DFT results

## intermetallic Fe3Sn(1 1 0) surface (Fm-3m), 4.2 Å film
PBEsol results
workfunction: 4.7 eV

## MnPdTe2 (P-3m1), (10-10) surface, 14.3 Å film
LDA results
workfunction: 5.0 eV

## Si5C3(0 1 0) surface (Cm), 8.0 Å film
vdW-DF-C09 results
remark: doubtful: the cells may differ in a second way, such as a distortion that only some of them made, so their differences needn't come from the stated change
workfunction: 4.5 eV

## BeSiP2(11-20) surface (R3m), 5.4 Å film
PBEsol results
workfunction: 5.6 eV

## 2H-tantalum(IV) sulfide, freestanding sheet, 3 layers
PBE+D3(BJ) results
workfunction: 5.9 eV
experimental value: TaS2 (P63/mmc): work function = 5.6 eV

## ZnPbNP (P3m1), (11-20) surface, 5.7 Å film
rVV10 results
workfunction: 5.4 eV

## ordered TiPtGe0.5Si0.5(11-20) surface (R3m), 6.2 Å film
PBEsol results
workfunction: 4.3 eV

## tantalum monosulfide(11-20) surface (P-6m2), 4.9 Å film
BLYP results
workfunction: 3.3 eV